B4N2AsP (Pm), pressurized to 4.5 GPa by HSE12s (remark: doubtful) -> theoretical bandgap energy 0.39 eV
MgAg2SiS4 (I-42m), on the lattice of MgAg2GeS4 by B3PW91 -> theoretical bandgap energy 2.87 eV
Li2CN2 (R-3m) by r2SCAN -> theoretical bandgap energy 4.49 eV
Nb2Ti2CN (Pm) by r²SCAN+D3(BJ) -> theoretical bandgap energy 0.00 eV
Ba2AuSb (P4/mmm), same cell size and shape as Sr2AuSb by HSE06 -> theoretical bandgap energy 0.00 eV
CaSnAs2 (I-42d) by DSH -> theoretical bandgap energy 1.55 eV
M'-YTaO4 (P2/c) by r2SCAN -> theoretical bandgap energy 4.59 eV [lab value: optical gap 5.1 eV (at an unstated temperature, from absorption and luminescence, on a powder)]
weberite-type La3TaO7, [100] axis strained uniaxially by +0.5% by RS-DDH -> theoretical bandgap energy 5.58 eV [lab value: unstrained La3TaO7 (orthorhombic weberite, Cmcm): band gap 4.6 eV]